## titanium diselenide in P2₁/c
r2SCAN results
cell volume per atom: 21 Å³/atom
measured: TiSe2 (P-3m1): volume = 21.80 Å³/atom (diffraction)

## InCu2Bi in Pm, at 8 GPa
PET-OMat-S (machine-learned potential) results
cell volume per atom: 18 Å³/atom

## HfAuCu4 in F-43m
optB86b-vdW results
cell volume per atom: 14 Å³/atom

## ordered InAl₀.₅Ga₀.₅NSb in Pm
r2SCAN+D4 results
cell volume per atom: 22 Å³/atom